Computed values

- cobalt distannide in I4/mcm, +2.4% uniaxial strain along [100]: PET-OMat-S (machine-learned potential) lowest zone-center optical phonon frequency (negative if imaginary) 95.19 cm-1
- AgGeP2 in I-42d: PBEsol lowest zone-center optical phonon frequency (negative if imaginary) 62.42 cm-1
- W4Mo3 intermetallic in R3m: MACE-MPA-0 (machine-learned potential) lowest zone-center optical phonon frequency (negative if imaginary) 134.4 cm-1
- Rh3NiGa2 intermetallic in P-3m1: PBEsol lowest zone-center optical phonon frequency (negative if imaginary) 102.0 cm-1
- tantalum niobium phosphide (TaNbP2) in Pmm2, -1.5% biaxial strain in the (010) plane: r2SCAN lowest zone-center optical phonon frequency (negative if imaginary) 83.86 cm-1
- YVO4 in I41/amd, at 3 GPa: PBEsol lowest zone-center optical phonon frequency (negative if imaginary) 63.02 cm-1, lattice thermal conductivity (κxx + κyy + κzz)/3 at 300 K 8.316 W m⁻¹ K⁻¹, phonon thermal conductivity perpendicular to the c-axis at 300 K 7.596 W m⁻¹ K⁻¹, c-axis phonon thermal conductivity κph at T = 300 K 9.755 W m⁻¹ K⁻¹, isotropic average of the lattice thermal conductivity tensor at 300 K in the absence of isotopic disorder 8.322 W m⁻¹ K⁻¹ [measured: YVO4 (I41/amd): thermal conductivity = 9.5 W/(m K) (single crystal, along c, undoped, approximate literature average); YVO4 (I41/amd) at ambient pressure: thermal conductivity = 8.9 W/(m K) (in the basal plane, 295 K, quasi-one-dimensional flash method)]
- TiNiPd2 intermetallic in P4/mmm, at 9 GPa: HSE06 lowest zone-center optical phonon frequency (negative if imaginary) 143.3 cm-1
- In2Se2BrI in Cm: rVV10 (remark: doubtful: it relaxed to a cell whose proportions differ from the given one's by over 8%) lowest zone-center optical phonon frequency (negative if imaginary) 21.01 cm-1
- Sr2PdCu in R3m: r2SCAN lowest zone-center optical phonon frequency (negative if imaginary) 72.85 cm-1
- strontium trisulfide in Aea2: PET-OMAD-S (machine-learned potential) lowest zone-center optical phonon frequency (negative if imaginary) 24.20 cm-1
- chalcopyrite magnesium germanium diarsenide, at 1.5 GPa: r2SCAN lowest zone-center optical phonon frequency (negative if imaginary) 73.50 cm-1
- yttrium aluminum sulfide (YAl2S3) in P-3m1: HSE06 lowest zone-center optical phonon frequency (negative if imaginary) 117.2 cm-1
- K2H2S in C2/c: r2SCAN lowest zone-center optical phonon frequency (negative if imaginary) 43.69 cm-1, direction-averaged optical dielectric constant 3.044, static refractive index n(0) averaged over directions 1.745
- GaAl2PSb2 in P3m1, +1.2% biaxial strain in the (0001) plane: PBEsol lowest zone-center optical phonon frequency (negative if imaginary) 44.34 cm-1, lattice thermal conductivity (κxx + κyy + κzz)/3 at 300 K 14.87 W m⁻¹ K⁻¹, phonon thermal conductivity perpendicular to the c-axis at 300 K 15.16 W m⁻¹ K⁻¹, c-axis phonon thermal conductivity κph at T = 300 K 14.30 W m⁻¹ K⁻¹, isotropic average of the lattice thermal conductivity tensor at 300 K in the absence of isotopic disorder 15.11 W m⁻¹ K⁻¹
- Na2MoO2Te2 in C2/c: HISS lowest zone-center optical phonon frequency (negative if imaginary) 29.44 cm-1
- BiAlPAs in P-4m2, on the lattice of TlAlPAs: PBEsol lowest zone-center optical phonon frequency (negative if imaginary) -85.47 cm-1
- cadmium nitride (CdN6) in C2, +1.2% uniaxial strain along [100]: PBEsol lowest zone-center optical phonon frequency (negative if imaginary) 50.09 cm-1, direction-averaged optical dielectric constant 3.463, static refractive index n(0) averaged over directions 1.861
- Ta2W2Ag in I4/mmm, on the lattice of Ta2W2Ru: r2SCAN lowest zone-center optical phonon frequency (negative if imaginary) 107.5 cm-1
- beryllium mercury zinc selenide (BeHg2Zn2Se5) in I-4m2, -1.2% uniaxial strain along [100]: HSE06 lowest zone-center optical phonon frequency (negative if imaginary) 26.38 cm-1
- LaAu2GeSi in I4mm: HISS lowest zone-center optical phonon frequency (negative if imaginary) 53.75 cm-1
- cadmium platinum antimonide (CdPt5Sb) in P4/mmm: PET-OMat-S (machine-learned potential) lowest zone-center optical phonon frequency (negative if imaginary) 62.32 cm-1
- niobium selenide (Nb3Se) in Pm-3n: LDA lowest zone-center optical phonon frequency (negative if imaginary) 113.8 cm-1
- LaZnGa intermetallic in Imm2: PET-OMat-S (machine-learned potential) lowest zone-center optical phonon frequency (negative if imaginary) 67.77 cm-1
- TaFeCoPb in F-43m: HSE06 lowest zone-center optical phonon frequency (negative if imaginary) 114.4 cm-1